BaHgSe2 in Pmc21 was studied in r2SCAN+rVV10, where its ρ equals 6.64 g/cm³, its decomposition energy (negative if stable) equals -15 meV per atom and its cohesive energy equals 3.46 eV/atom.
tetragonal TiF2 in P42/mnm, tetragonal was studied in a test of r2SCAN+U's magnetic order (no splitting calculated), where its HSE06 mean altermagnetic band splitting equals 0.000 eV.
Within r2SCAN meta-GGA, tetragonal Zr5Ta3N4 in P4/mmm, tetragonal is found to have a formation energy from the elements of -1.30 eV/atom.
In the lab, MgAl2S4 (Pnma) shows a volume of 19.10 Å³/atom (diffraction). tetragonal MgAl2S4 in I-42m, tetragonal (NM calculation) was studied in r2SCAN meta-GGA, where its volume per atom equals 21.9 Å3/atom.
tetragonal Yb2AlSi2 in P4/mbm, tetragonal was studied in r2SCAN meta-GGA, where its formation energy from the elements equals -0.65 eV/atom.
triclinic Si3H3OBr7·H2O in P1, triclinic was studied in r2SCAN+D4, where its calculated E_gap equals 4.59 eV.
Within r2SCAN meta-GGA, tetragonal K2HgO2 in I4/mmm, tetragonal is found to have a B0 of 34 GPa.
Sr2NiRhO6 in I4/m was studied in r2SCAN+U, where its ρ equals 5.98 g/cm³.
Within r2SCAN+rVV10, orthorhombic Pt3S2Br2 in Immm, orthorhombic is found to have a formation energy from the elements of -0.43 eV/atom.
Within r2SCAN meta-GGA, tetragonal Sc2Ni2Sn in P4/mbm, tetragonal is found to have a formation energy from the elements of -0.59 eV/atom.
Within r2SCAN meta-GGA, cubic LiFeNi2 in Fm-3m, cubic is found to have a magnetic moment per atom of 1.17 μB per atom.
Within HSE06 hybrid DFT, triclinic ordered Hg0.5Cd0.5P4 in P-1, triclinic is found to have a calculated E_gap of 1.30 eV.
Within r2SCAN+rVV10, orthorhombic Li2(OH)2·H2O in Ama2, orthorhombic is found to have a magnetic moment per atom of 0.00 μB per atom.
cubic Fe9Co4Si3 in Fm-3m, cubic was studied in r2SCAN meta-GGA, where its formation energy from the elements equals -0.26 eV/atom.
Within GGA-PBE, Na5GaSe4 in P21/m is found to have a calculated minimum vertical gap between the valence and conduction bands of 1.68 eV.
In experiments on CuCl (F-43m), the formation enthalpy is -137 kJ/mol (298 K). Within r2SCAN meta-GGA, zinc-blende CuCl is found to have a formation energy from the elements of -0.55 eV/atom.
Within r2SCAN+rVV10, trigonal Ca2LaPTe2 in P-3m1, trigonal is found to have a ρ of 4.59 g/cm³, a decomposition energy (negative if stable) of 47 meV per atom and a cohesive energy of 4.71 eV/atom.
When Fe2SiO4 (Fd-3m) is measured, the density is 4.848 g/cm³ (γ, 298 K). Within GGA-PBE, gamma-Fe2SiO4 is found to have a ρ of 4.82 g/cm³, a decomposition energy (negative if stable) of 149 meV per atom, a cohesive energy of 5.51 eV/atom and a density of states at the Fermi energy of 0.44 per eV per atom.
Within GGA-PBE, orthorhombic RbCaI3 in Pnma, orthorhombic is found to have a calculated minimum vertical gap between the valence and conduction bands of 3.63 eV.
Ge3Te2Se in P3m1 was studied in GGA-PBE, where its formation energy from the elements equals -0.13 eV/atom.
Within r2SCAN meta-GGA, tetragonal B5P in P4mm, tetragonal is found to have a volume per atom of 13.3 Å3/atom.
orthorhombic TlFeBr3 in Imma, orthorhombic was studied in r2SCAN meta-GGA, where its formation energy from the elements equals -0.79 eV/atom.
Mo3C in R-3c was studied in r2SCAN meta-GGA, where its calculated E_gap equals 0.00 eV.
monoclinic Tl2Ag2SiS4 in C2/c, monoclinic was studied in r2SCAN+rVV10, where its ρ equals 6.15 g/cm³, its decomposition energy (negative if stable) equals -4 meV per atom and its cohesive energy equals 3.64 eV/atom.